PBE+D3 gives perovskite KMgF₃ [Pm3̄m] a static ε_r of 7. When KMgF3 (Pm-3m) is measured, the static permittivity is 5.98.
PBE predicts that Cs₂CdSn₃Se₈ [P2₁2₁2₁] has an a of 8.148 Å, a b-axis lattice constant of 13.722 Å and a lattice parameter c of 18.938 Å. In the lab, Cs2CdSn3Se8 (P212121) shows a = 7.934, b = 12.734, c = 18.539 Å (293 K, diffraction, on the paper's own axes).
BEEF-vdW predicts that Pd₂ZrIn [Fm3̄m] has a volume of 18 Å3/atom.
rev-vdW-DF2 predicts that WOCl4 [I4] has a formation energy from the elements of -1.4 eV atom⁻¹. Measurements on it find a formation enthalpy of -671.1 kJ/mol (298.15 K).
BEEF-vdW gives corundum-type V₂O₃ a longitudinal acoustic velocity (v_L) of 8.04 km s⁻¹, a S-wave velocity V_S of 4.33 km s⁻¹ and a T_D of 662 K. In the lab, it shows a longitudinal speed of sound of 7.517 km/s (α-Al2O3 type (trigonal), single crystal, 273 K, Hill average, ultrasonic pulse), a transverse speed of sound of 4.058 km/s (α-Al2O3 type (trigonal), single crystal, 273 K, Hill average, ultrasonic pulse) and a Debye temperature of 580 K.
revPBE+D3 predicts that Fe₂TiO₄ [Imma] (remark: D3 may have made this false) has a net magnetic moment μ of 0.0 μB per atom. Measurements on Fe2TiO4 (spinel, Fd-3m) find a saturation moment per atom of 0.0514 μB.
BEEF-vdW gives OsSe2 [Pa-3] an a of 6.045 Å. In the lab, OsSe2 (Pa-3) shows a = 5.945 Å (pyrite type).
LDA gives Nb [Im3̄m] a volume of 17 Å3/atom. Experimentally, it has a volume of 18.07 Å³/atom (diffraction).
RPBE predicts that vacancy-ordered double perovskite Rb2TeBr6 [Fm-3m] has a volume of 44 Å3/atom.
MACE-MPA-0 (a learned potential that was trained on PBE), at its own relaxed structure and not DFT's gives C15 NdIr₂ a formation energy from the elements of -0.7 eV atom⁻¹. Measurements on it find a formation enthalpy of -203 kJ/mol (give or take 0.016, by direct synthesis calorimetry).
HSEsol gives ilmenite NiTiO₃ [R3̄] (remark: the highest of several in any direction) a LO(Γ) frequency of 804 cm^-1.
HSE06+D3 predicts that scheelite-type CaMoO4 [I41/a] (remark: of the electrons alone, at long wavelengths) has a refractive index n of 1.89 and a birefringence of 0.00224. Experimentally, CaMoO4 (I41/a) has a refractive index of 1.974 (powellite, tetragonal, at 589 nm) and a size of the birefringence of 0.011 (powellite, at 589 nm).
PBEsol predicts that SmRh₂ [Fd3̄m] has an a of 7.497 Å. In experiments on it, a = 7.492 Å (MgCu2 type, Rh-rich).
BLYP predicts that chernovite-(Y) (YAsO₄) has a formation energy from the elements of -2.4 eV atom⁻¹.
r²SCAN gives YCu₂ [Imma] an a of 4.259 Å, a b-axis lattice constant of 6.858 Å and a lattice parameter c of 7.253 Å. Experimentally, it has a = 4.308, b = 6.891, c = 7.303 Å (diffraction, on the paper's own axes).
LDA gives TiS₃ [P2₁/m] (remark: without LO-TO splitting) a highest Γ-point phonon frequency of 532 cm^-1. In the lab, TiS3 (P21/m) shows a highest zone-centre phonon of 559 cm⁻¹ (298 K, Ag mode, Raman).